Computed values

compound & symmetry & functional & atomic volume [Å³/atom] & expt. \\
\hline
Nb$_{2}$O$_{5}$ & Cm, no. 8 & r²SCAN & 12.8 & Nb2O5 (C2/c): volume 11.91 Å³/atom (diffraction) \\
Hf$_{2}$SnS$_{6}$ & C2/m, no. 12 & SevenNet-l3i5+D3(BJ) (machine-learned potential) & 21.9 & - \\